Calculated properties

r2SCAN+D3 predicts that pyrite-type manganese diselenide (remark: D3 may have made this false) has a calculated minimum direct band gap of 0.90 eV. PBE0 gives zinc-blende ZnTe (on the r2SCAN+rVV10 structure) a calculated minimum direct band gap of 2.93 eV. When it is measured, the band gap is 2.3 eV (bulk). B3LYP gives Hg2SO4 (P2/c) a calculated minimum direct band gap of 4.34 eV. PBEsol-1/2 gives Ta2K3AsS11 (Cc) (on the r2SCAN structure) a calculated minimum direct band gap of 2.10 eV. Experiment gives it an optical gap of 2.21 eV (powder, electronic absorption spectroscopy). BEEF-vdW predicts that schafarzikite (FeSb2O4) has a calculated minimum direct band gap of 0.40 eV. vdW-DF2 predicts that CrLiGe2O6 (P21/c) has a calculated minimum direct band gap of 1.64 eV. QSGW with the vertex gives InBa2SbSe5 (Cmc21) (on the r2SCAN+rVV10 structure) a calculated minimum direct band gap of 2.45 eV. HSEsol predicts that T′-phase neodymium copper oxide (remark: 4f levels left out) has a calculated minimum direct band gap of 2.70 eV. PBE0 gives ZrCuCsS3 (Cmcm) a calculated minimum direct band gap of 2.25 eV. Measurements on it find a band gap of 1.42 eV (diffuse reflectance). optB88-vdW gives trithorium tetranitride (R-3m) a calculated minimum direct band gap of 1.95 eV. G₀W₀@HSE06 gives defect chalcopyrite zinc gallium sulfide (on the r2SCAN structure) a calculated minimum direct band gap of 4.21 eV. HISS gives Nb3CuO8 (P21/c) (on the r2SCAN structure) a calculated minimum direct band gap of 2.29 eV. In the lab, it shows a smallest direct gap of 1.45 eV (powder, optical absorption edge). SCAN gives ferroelectric sodium nitrite a calculated minimum direct band gap of 3.02 eV. Experimentally, it has an optical gap of 3.14 eV (293 K). BLYP predicts that antimonic oxide (C2/c) has a calculated minimum direct band gap of 0.43 eV. DFT-HSE06 gives cadmoselite (cadmium(II) selenide) (on the r2SCAN+rVV10 structure) a calculated minimum direct band gap of 1.58 eV. In the lab, it shows a band gap of 1.7 eV (hexagonal). an optimally tuned hybrid with spin-orbit coupling gives demicheleite-(Br) (bismuth thiobromide) (on the r2SCAN+rVV10 structure) a calculated minimum direct band gap of 2.27 eV. In experiments on BiSBr (Pnma), the smallest direct gap is 2.03 eV (film, photothermal deflection spectroscopy).